DFT results

## GeTiO3, sheet
HSE results
ionization energy: 6.3 eV

## CdGeN2 (cadmium germanium nitride) in P3m1, (11-20) facet, slab thickness = 6.6 Å
GGA-PBEsol results
electron affinity: 4.9 eV

## Hf1 O6 Pb1 Sr1 Ti1 in Pmmm
r2SCAN+rVV10 results
harmonic average of the effective mass of holes over crystal directions: 0.505 m_0
highest Gamma-point phonon wavenumber of the calculated cell: 830.0 cm-1

## As1 P1 Sn1 Zn1(010) surface in Cc, slab thickness = 4.1 Å
HSE06@PBE results
theoretical Eg^dir: 1.971 eV

## B2 Nb1 Ti1(100) surface in Pmn21, slab thickness = 9.3 Å
PW91 results
average DOS within approximately ±0.2 eV of the Fermi level: 0.538 states/eV per atom

## ZnSiN2 (zinc silicon nitride) in R3m, (11-20) facet, slab thickness = 9.3 Å
PBE+D3(BJ) results
electron affinity: 4.3 eV

## ordered K0.5Li0.5BiO3 in R32
MACE-MPA-0+D3(BJ) (machine-learned potential) results
enthalpy of formation: -1.3 eV per atom

## 3C-silicon carbide, neutral vacant Si site, simulation box of 54 atoms
GGA-PBE results
mean radial shift ⟨Δr⟩ of the defect's first neighbours (negative if inward): 0.186 Å
maximum host-atom displacement: 0.186 Å

## Ag1 Ni1(110) surface in Pm-3m, slab thickness = 12.7 Å
GGA-PBE results
magnetization M: 0.2 μ_B/atom

## AgCuGa2O4 in P-6m2, (11-20) surface, 7.5 Å film
GGA-PBEsol results
theoretical Eg^dir: 0.439 eV

## Hf1 N6 Nb3 Ta2 in Pm, substitutional Pb on the Nb site (site 1 of 3), 1-in-6 replacement
PET-MAD-S 1.6 (machine-learned potential) results
energy of substitution: 5.6 eV

## 4H-tin(IV) sulfide, sheet, thickness of 2 layers
HSE06@PBE results
theoretical energy gap: 2.2 eV
expt.: bulk SnS2 (4-layer polytype, P63mc): band gap 2.22 eV (optical absorption)

## ferroelectric sodium nitrite(100) surface, slab thickness = 8.9 Å
r²SCAN results
mean nearest-neighbour distance: 1.544 Å
distance between the top and bottom atomic planes of the slab: 7.039 Å
separation of the closest pair of atoms: 1.264 Å

## ordered Hf0.75Zr0.25NCl in Cm, sheet, thickness of 2 layers
optB88-vdW results
ionization energy: 6.9 eV

## Co3 Cu3 S4 Se2 in P3m1
rVV10 results
enthalpy of formation: -0.2 eV per atom

## N5 Nb3 P1 Ta3 in C2
PET-OMAD-S (machine-learned potential) results
enthalpy of formation: -1.1 eV per atom